Calculated properties

VPd3 (space group P63/mmc)
functional: r2SCAN
transverse elastic wave velocity in the polycrystal: 2.418 km s⁻¹
Θ_D (elastic): 331.9 K
measured: VPd3 (I4/mmm): transverse speed of sound 2.66 km/s (by ultrasonic measurement, on a polycrystal)

CaLa2IrO6 (space group R-3), on the lattice of CaLa2CoO6
functional: PBEsol
transverse elastic wave velocity in the polycrystal: 1.699 km s⁻¹
Θ_D (elastic): 248.3 K

IrCo5 (space group P-62m)
functional: r2SCAN
transverse elastic wave velocity in the polycrystal: 2.909 km s⁻¹
Θ_D (elastic): 430.9 K

monoclinic ScLaSe3 (space group #11)
functional: r2SCAN
transverse elastic wave velocity in the polycrystal: 2.111 km s⁻¹
Θ_D (elastic): 232.7 K

trigonal InNiGaF6 (space group #149)
functional: HISS
transverse elastic wave velocity in the polycrystal: 1.904 km s⁻¹
Θ_D (elastic): 252.0 K

tetragonal Fe3MnNi12 (space group #123)
functional: PBEsol
transverse elastic wave velocity in the polycrystal: 3.500 km s⁻¹
Θ_D (elastic): 527.8 K

Ni3Fe (space group I4/mmm), on the lattice of Ni3Al
functional: r2SCAN
transverse elastic wave velocity in the polycrystal: 3.202 km s⁻¹
Θ_D (elastic): 478.8 K
measured: unstrained Ni3Fe (phase not stated): Debye temperature 400 K (calorimetric, approximate value, specific heat)

monoclinic Sr4AsBr5 (space group #12)
functional: PBEsol
transverse elastic wave velocity in the polycrystal: 1.596 km s⁻¹
Θ_D (elastic): 160.8 K